{"compound": "Hf2N6NbTaZr2", "space_group": "C2, #5", "method": "DFT-PBEsol", "ΔEf [eV atom⁻¹]": -1.72}
{"compound": "Al2Ga3InN6", "space_group": "Cm, #8", "system": "substitutional Mn on the Al site (Mn_Al) (site 1 of 2), 25% Mn-doped", "method": "DFT-HSE06", "calculated energy separation between the highest filled and lowest empty states [eV]": 1.359, "net spin magnetisation per cell [Bohr magnetons]": 4, "largest single-site spin moment (m_max) [Bohr magnetons]": 3.326}
{"compound": "body-centered cubic Rb", "system": "substitutional Cs dopant (Cs_Rb), on 1 of 32 sublattice sites", "method": "DFT-r2SCAN", "density of states within about 0.4 eV of the Fermi energy [states/eV per atom]": 0.855}
{"compound": "beta-tin Si", "space_group": "I41/amd", "system": "(001) surface, 16.5 Å film", "lab value": "Si (Fd-3m): surface energy 1.23 J/m² ({111} implied)", "method": "DFT-PBEsol", "surface energy σ [J m⁻²]": 1.18}
{"compound": "Hg2K", "space_group": "Imma, #74", "system": "neutral Hg self-interstitial (Hg_i), 24-atom supercell", "method": "DFT (LDA)", "density of states within about 0.4 eV of the Fermi energy [states/eV per atom]": 0.449}
{"compound": "tetragonal perovskite HfO3Sr", "system": "(100) facet, 5.7 Å slab", "method": "DFT-PBEsol", "conduction band minimum below the vacuum level [eV]": 1.68}
{"compound": "As2Ga3Sb", "space_group": "Imm2, #44", "system": "(010) facet, 12.3 Å slab", "method": "revPBE", "remark": "doubtful: it includes the strain energy of another functional's geometry", "surface energy σ [J m⁻²]": 0.49}
{"compound": "Al3GaN4", "space_group": "Pm-3m", "lab value": "Al0.75Ga0.25N (alloy, wurtzite, P63mc): band gap 5.25 eV (film, 300 K, deep-UV photoluminescence)", "method": "HSE06@PBE", "calculated largest spacing between adjacent energy levels near the Fermi level [eV]": 3.132, "calculated energy separation between the highest filled and lowest empty states [eV]": 3.132}